DFT results

We ran GW (G0W0 from PBE) on Mo2Se3Te in P3m1 (+0.75% uniaxial strain along [0001]) and found that its calculated band gap is 0.99 eV. When Mo2Se3Te (alloy, P63/mmc) is measured, the optical gap is 1.42 eV (1 layer, photoluminescence peak). We ran BLYP on GeSi3 in R-3m, No. 166 and found that its calculated band gap is 0.86 eV. When α-quartz GeO2 in P3121 is calculated with B3LYP, the calculated band gap is 5.60 eV. Experimentally, it has a band gap of 6.6 eV (hexagonal, quartz type). We ran PBE on Mo2W3 in Fmmm, No. 69 and found that its calculated band gap is 0.00 eV. When Ag2S in Pn-3m, No. 224 is calculated with r²SCAN, the calculated band gap is 1.92 eV. In experiments on Ag2S (P21/c), the band gap is 0.9 eV (300 K). We ran PBE+D3(BJ) on TaAsCl in R3m, No. 160 (at 2 GPa) and found that its calculated band gap is 0.00 eV. We ran PBEsol on AlGa2N3 in P3m1, No. 156 (at 12 GPa) and found that its calculated band gap is 2.69 eV. As measured, AlGa2N3 (alloy, P63mc) has a band gap of 4.09 eV (film, photoluminescence peak). We ran r²SCAN on Ca2Sr2Sb2O in Imm2, No. 44 and found that its calculated band gap is 1.25 eV. We ran LAK on a two-dimensional (2D) nanosheet of GeSb2Te4 and found that its calculated band gap is 0.58 eV. We ran GW (G0W0 from PBE) on Ge3Si7 in R3m, No. 160 (+1.6% biaxial strain in the (010) plane) and found that its calculated band gap is 0.73 eV. When Si0.7Ge0.3 (alloy, amorphous) is measured, the optical gap is 1.5 eV (film, hydrogenated (a-SiGe:H), Tauc plot). We ran r²SCAN+rVV10 on TaMoSe4 in P-6m2 (+0.8% uniaxial strain along [11-20]) and found that its calculated band gap is 0.00 eV. We ran GW (G0W0 from PBEsol) on CdZnTe2 in P-4m2 and found that its calculated band gap is 1.64 eV.